NbTaLi2O6 in C2, No. 5, +2% biaxial strain in the (100) plane, other dimensions held; DFT-PBEsol (remark: doubtful); me* 3.79 m_0
Ti2SnPb3O9 in Cmmm, No. 65, at 4.5 GPa; LAK (remark: doubtful); me* 3.77 m_0
SnSe2 (tin(IV) selenide) in Ibam, No. 72, +1% uniaxial strain along [100]; r²SCAN+D3(BJ); cell volume per atom 32.9 Å³/atom; vs experiment: unstrained SnSe2 (P-3m1): volume 25.73 Å³/atom (diffraction)
Fe3YBaO7 in Cmm2, No. 35; PBE+U; unit-cell parameter a 11.28 angstrom; b lattice parameter 11.97 angstrom; unit cell dimension c 5.430 angstrom
NbZrC in P2/m, No. 10; DFT (LDA); cell volume per atom 15.0 Å³/atom
Pb2ZrTiO6 in Pmm2, +1% uniaxial strain along [001]; DFT-PBE; cell volume per atom 14.4 Å³/atom
Co2FeCrN4 in Cm, No. 8; MACE-MPA-0 (machine-learned potential); cell volume per atom 9.5 Å³/atom
V3Ti4N7 in C2/m, No. 12, +1% uniaxial strain along [100]; GFN1-xTB (tight binding); ΔE vs. the undeformed cell 0.491 meV/atom; applied uniaxial stress (σ > 0 for tension) 2.324 GPa
rutile zinc difluoride in P42/mnm, No. 136, +3% uniaxial strain along [001]; DFT-PBE; static dielectric constant 8.7
InPt2YP in P4/nmm, No. 129; PET-MAD-S 1.6 (machine-learned potential) (remark: without LO-TO splitting); highest-frequency Γ mode without LO–TO splitting 308 cm-1
Co3Ru2Si10 in R-3m, No. 166; DFT-PBE; near-Fermi-level density of states (DOS, window half-width ≈ 0.4 eV) 0.384 states/eV per atom
ordered InAs0.5Sb0.5 in P-4m2, No. 115; DFT-r2SCAN; formation energy from the elements -0.29 eV/atom